According to HSE06, NH4(C2HO4)(C2H2O4)·2H2O [P-1, no. 2] has a calculated E_gap of 4.98 eV. Experiment gives it an optical gap of 4.01 eV. At the r2SCAN+rVV10 level, C15H11ClO4 [P21, no. 4] shows an energy above hull (E_hull) of 235 meV atom⁻¹, an E_coh per atom of 5.23 eV/atom and a mass per unit volume of 1.56 g/cm3. At the r2SCAN level, U2PtC2 [I4/mmm] shows an average QTAIM charge of U of 1.89 e, an average QTAIM charge of Pt of -0.70 e and an average QTAIM charge of C of -1.54 e. According to r2SCAN+U, Sr10CoFe4Mo5O30 [P1] has a VB effective density of states at 300 K of 3.1e+20 cm^-3, a separation of the two highest valence bands in the VBM spin channel of 0.01 eV and an energy distance to the opposite-spin VBM of 1.09 eV. At the r2SCAN level, Pb2ScNbO6 [P21/c] shows a nearest-neighbour Nb–O distance of 1.99 Å, a nearest-neighbour Sc–O distance of 2.11 Å and a nearest-neighbour Pb–O distance of 2.56 Å. At the r2SCAN level, Sc2ZrN3 [Immm, no. 71] shows an electric field gradient Vzz at Sc of -0.17 ×10²¹ V/m², an EFG asymmetry (Sc) of 0.75, a size of the Sc NMR quadrupolar coupling CQ of 0.880 MHz, a highest pure quadrupole resonance frequency of scandium of 0.177 MHz, an electric field gradient Vzz at Zr of -0.44 ×10²¹ V/m² and an EFG asymmetry (Zr) of 0.73. At the r2SCAN level, YCoNi2Ga4 [R-3m] shows a N(EF) of 0.42 per eV per atom. At the r2SCAN+U level, Ni2V3W(PO4)6 [P1, no. 1] shows an E_f of -2.35 eV/atom.